monoclinic Fe2PdNi6 (001) surface in C2/m, monoclinic, film thickness 7.1 Å; DFT-PBEsol; net moment: 1.13 μB per atom
CsHg2GaSe4, (001) slab, thickness: approx. 9 Å, indexing: ordered cell, substitution: Cu for outermost Hg; HISS; net moment: 0.12 μB per atom
monoclinic FePdNi4 (100) surface in C2/m, monoclinic, film thickness 3.8 Å; DFT-r2SCAN; net moment: 1.16 μB per atom
Fe2NiGa in I4/mmm; BEEF-vdW; net moment: 1.15 μB per atom [experimental value: Fe2NiGa (inverse Heusler, Hg2CuTi type, F-43m): saturation moment per atom 1.222 μB (SQUID magnetometry)]
tetragonal CaRhCoP2 (100) surface in I-4m2, tetragonal, film thickness 7.8 Å; optPBE-vdW; net moment: 0.00 μB per atom
GdFeO3-type bismuth manganite (100) surface, film thickness 11.2 Å; DFT-r2SCAN; net moment: 0.80 μB per atom
monoclinic Fe5Sn in P2/m, monoclinic; DFT-PBEsol; net moment: 1.74 μB per atom
cubic LaCe3Ni4Bi4 in P-43m, cubic; DFT-HSE06; net moment: 0.25 μB per atom
EuC2 in I4/mmm; DFT-r2SCAN; net moment: 2.28 μB per atom [experimental value: EuC2 (C2/c): saturation moment per atom 2.233 μB (ceramic, 2.5 K, vibrating sample magnetometry up to 14 T)]
tetragonal CsFe2Sb2 in I4/mmm, tetragonal; WC (remark: doubtful: the cells may differ in a second way, such as a distortion that only some of them made, so their differences needn't come from the stated change); net moment: 0.77 μB per atom
cubic Co3Ni (111) surface in Pm-3m, cubic, film thickness 4.0 Å; mBEEF (remark: doubtful); net moment: 1.60 μB per atom
rhombohedral Nb7Mn6 (10-11) surface in R-3m, rhombohedral, film thickness 12.6 Å; r2SCAN+rVV10; net moment: 1.01 μB per atom